First-principles data

[GAM] Hg3STe2 (P3m1): volume = 36 Å³ per atom
[MACE-MPA-0 (machine-learned potential)] α-ferric oxide, at 5 GPa: volume = 11 Å³ per atom [experiment: Fe2O3 (R-3c) at ambient pressure: volume = 10.06 Å³/atom (diffraction)]
[WC] Pb2ZrSnO6 (Pmm2), +1% biaxial strain in the (001) plane: volume = 14 Å³ per atom
[DFT-LDA] SnPtS4 (P2/m) (remark: doubtful: it relaxed to a cell whose proportions differ from the given one's by over 8%): volume = 19 Å³ per atom
[DFT (r2SCAN)] Hf4Fe3Zn (P4/mmm): volume = 16 Å³ per atom
[SevenNet-l3i5 (machine-learned potential)] Mg3LaHf2 (P4/mmm): volume = 24 Å³ per atom
[hybrid DFT (HSE06)] Ta2Nb3Hg (Cmmm): volume = 18 Å³ per atom
[DFT (r2SCAN)] Zr2InN MAX phase, -1.6% biaxial strain in the (0001) plane: volume = 17 Å³ per atom
[PET-OMat-S (machine-learned potential)] Nb5Mo4 (P-3m1): volume = 17 Å³ per atom
[MACE-MPA-0 (machine-learned potential)] MgGaSiN3 (Cc): volume = 11 Å³ per atom
[hybrid DFT (HSE06)] Sc3SnN2 (P63/mmc): volume = 15 Å³ per atom
[hybrid DFT (HSE06)] Hg2Zn4SSe5 (Cm): volume = 25 Å³ per atom
[DFT (PBEsol)] LuFe2O4 (R-3m): volume = 12 Å³ per atom [experiment: volume = 12.34 Å³/atom (diffraction)]
[PET-OMat-S (machine-learned potential)] CoPtNiSi3 (Pmm2), -2.4% uniaxial strain along [100] (remark: doubtful: it relaxed to a cell whose proportions differ from the given one's by over 8%): volume = 14 Å³ per atom
[hybrid DFT (HSE06)] Zr3Rh2Pt (P4/mmm): volume = 18 Å³ per atom
[DFT (PBEsol)] LaZr2Sn (Cmcm): volume = 27 Å³ per atom